DFT results

| Crystal | Symmetry | System | Method | Atomic volume [Å3/atom] | observed |
|---|---|---|---|---|---|
| YSc2InN4 | Cmmm | - | r²SCAN | 12.6 | - |
| body-centered cubic lithium | - | (001) in-plane biaxial strain of -1.6% | LDA | 18.8 | unstrained Li (Im-3m): volume = 21.61 Å³/atom (293 K, diffraction) |
| zinc oxide (ZnO) | - | (0001) in-plane biaxial strain of -0.75% | PET-MAD-S 1.6 (machine-learned potential) | 11.7 | unstrained ZnO (P63mc): volume = 11.80 Å³/atom (diffraction) |
| CrB-type tantalum monoboride | - | - | r²SCAN | 11.2 | volume = 11.21 Å³/atom (diffraction) |
| D022 titanium trialuminide | I4/mmm | uniaxial strain ε = -0.8% along [001] | PET-MAD-S 1.6 (machine-learned potential) | 15.6 | - |
| Ti2CAs | R-3m | - | AM05 | 13.1 | - |
| Ti2Ni | P-3m1 | - | RPBE | 15.5 | Ti2Ni (Fd-3m): volume = 15.11 Å³/atom (diffraction) |
| antifluorite Rb2S | Fm-3m | at 4 GPa | LDA | 30.8 | Rb2S (Fm-3m) at ambient pressure: volume = 37.31 Å³/atom (diffraction) |
| HfMoTi2N4 | P4mm | - | GGA-PBEsol | 10.0 | - |
| NaNCO | R3m | - | r²SCAN+SOC | 13.8 | volume = 13.93 Å³/atom (diffraction) |
| hexagonal cadmium telluride | - | - | PBEsol+D3(BJ) | 33.0 | CdTe (F-43m): volume = 34.01 Å³/atom (diffraction) |
| Zr2HfCN2 | P-3m1 | - | r²SCAN | 12.3 | - |
| Ba2TeS | P4/mmm | - | revPBE | 40.2 | - |
| defect chalcopyrite HgAl2Se4 | I-4 | - | LDA | 24.4 | volume = 24.99 Å³/atom (diffraction) |
| Ba2MoWO8 | I-4 | - | PET-OMAD-S (machine-learned potential) | 16.5 | - |
| Cu2Pt | Immm | - | LDA | 12.4 | - |
| rocksalt lithium iodide | - | (001) in-plane biaxial strain of +0.75% | CHGNet 0.3.0+D3(BJ) (machine-learned potential) | 25.1 | unstrained LiI (Fm-3m): volume = 27.00 Å³/atom (diffraction) |
| zirconium diphosphide (ZrP2) | P6/mmm | - | LDA | 15.7 | ZrP2 (Pnma): volume = 16.69 Å³/atom (diffraction) |
| NbRuPtTi | P4mm | - | PET-MAD-S 1.6 (machine-learned potential) | 15.6 | - |
| AlIn2As2Sb | I-4m2 | - | r²SCAN | 28.5 | - |
| GaAl2N3 | Immm | - | r²SCAN | 8.6 | - |
| ruthenium (Ru) | - | - | GGA-PBEsol | 13.3 | volume = 13.57 Å³/atom (diffraction) |
| InB3N4 | P-43m | - | GFN1-xTB (tight binding) | 8.2 | - |
| AlB2-type HfB2 | P6/mmm | at 7.5 GPa | GGA-PBEsol | 9.5 | HfB2 (P6/mmm) at ambient pressure: volume = 9.90 Å³/atom (diffraction) |
| kotulskite (palladium monotelluride) | - | - | GGA-PBE | 22.3 | volume = 21.17 Å³/atom (diffraction) |
| GaAl3P4 | P-43m | - | PET-OMAD-S (machine-learned potential) | 20.4 | - |
| rocksalt strontium selenide | - | - | PET-OMAD-S (machine-learned potential) | 29.7 | volume = 30.23 Å³/atom (diffraction) |
| SnSi3 | P3m1 | (0001) in-plane biaxial strain of -2.4% | vdW-DF-cx | 23.0 | - |
| CuAu-ordered AlGaN2 | - | (001) in-plane biaxial strain of +1.6% | GGA-PBEsol | 11.1 | - |
| titanium (Ti) | Fm-3m | - | MACE-MPA-0 (machine-learned potential) | 17.4 | Ti (P63/mmc): volume = 17.66 Å³/atom (diffraction) |
| WCSi | I4mm | - | revPBE | 12.5 | - |
| Tl3Ca | Pm-3m | - | LDA | 25.5 | volume = 27.54 Å³/atom (diffraction) |